Simulation summary

* PtSe₆SnZr (space group #146), +1.6% biaxial strain in (0001), no Poisson relaxation: HSE06@PBE calculated minimum vertical band gap 1.520 eV
* bixbyite O₃Y₂, -2% (001) biaxial strain: PBEsol density 5.223 g/cm³, average nearest-neighbor distance 2.222 angstrom, minimum first-shell distance around Y 2.215 angstrom, longest Y bond length in the first coordination shell 2.316 angstrom, ε⊥ (normal to the (001) plane) 2.008 %; vs observed: unstrained O3Y2 (cubic, Ia-3): density = 5.03 g/cm³ (theoretical density)
* 2H-AsIn, -1% [11̄00] uniaxial strain: PET-OMAD-S (machine-learned potential) cell volume per atom 28.2 Å³/atom; vs observed: unstrained AsIn (F-43m): volume = 27.79 Å³/atom (diffraction)
* B₄NbZr (space group #191): PET-OMAD-S (machine-learned potential) incompressibility 228 GPa